Calculations on tetragonal Cu₃NbTi (I4mm, tetragonal) with DFT (PBEsol) yield a net magnetic moment of 0.04 μB per atom. With DFT (r2SCAN), we obtain for tetragonal BaCo₂O₅Sc (P4/nmm, tetragonal) a net magnetic moment of 0.11 μB per atom. Calculations on hexagonal As₂Cl₂SbV (P-6m2, hexagonal) (cell parameters taken from SbVAs₂Br₂) with LAK yield a net magnetic moment of 0.13 μB per atom. Calculations on orthorhombic CoNbRu₅Ta (Pmm2, orthorhombic) with AM05 yield a net magnetic moment of 0.00 μB per atom. Calculations on RbLiMnO2 (C2/m) with PBE+U yield a net magnetic moment of 0.00 μB per atom. Calculations on clinopyroxene CaCoO₆Si₂ with DFT (r2SCAN) yield a net magnetic moment of 0.30 μB per atom. With DFT (PBE), we obtain for monoclinic ordered MnSi₀.₅Ge₀.₅ (P2₁, monoclinic) a net magnetic moment of 0.50 μB per atom. Experimentally, MnSi0.5Ge0.5 (alloy, B20 cubic chiral, P213) has a saturation moment per atom of 0.5 μB (high-field magnetization). With DFT (PBEsol), we obtain for orthorhombic CoMnNiPd (Pmm2, orthorhombic) a net magnetic moment of 1.55 μB per atom. With DFT (PBEsol), we obtain for AuVOSe (Pmm2) a net magnetic moment of 0.17 μB per atom. With DFT (PBEsol), we obtain for orthorhombic ordered Mn₂In₀.₅Al₀.₅B₂ (Cmmm, orthorhombic) (+0.75% shear deformation between [001] and [100]) a net magnetic moment of 0.10 μB per atom. With LAK, we obtain for rhombohedral IrLi₈O₆ (R-3, rhombohedral) (pressurized to 2.5 GPa) a net magnetic moment of 0.07 μB per atom. Calculations on hexagonal dimanganese antimonide (Mn₂Sb) (P-62m, hexagonal) with LAK yield a net magnetic moment of 2.29 μB per atom. Measurements on Mn2Sb (P4/nmm) find a net moment of 0.58 μB/atom (roughly, on a bulk sample). With SCAN, we obtain for TaNbCo4 (F-43m) (+2% uniaxial strain along [001]) a net magnetic moment of 1.00 μB per atom. With SCAN, we obtain for cubic In₂O₇Os₂ (Fd-3m, cubic) (cell parameters taken from Bi₂Os₂O₇) a net magnetic moment of 0.36 μB per atom. With DFT (PBE), we obtain for monoclinic FeNi (C2/m, monoclinic) (+1.6% axial strain along [001] at fixed cross-section) a net magnetic moment of 1.64 μB per atom. In experiments on unstrained FeNi (alloy, Fm-3m), the saturation moment per atom is 1.64 μB (magnetic induction). Calculations on cubic KLaNbO₆Ru (F-43m, cubic) (+3% axial strain along [111] at fixed cross-section) with DFT (PBEsol) (remark: doubtful) yield a net magnetic moment of 0.10 μB per atom.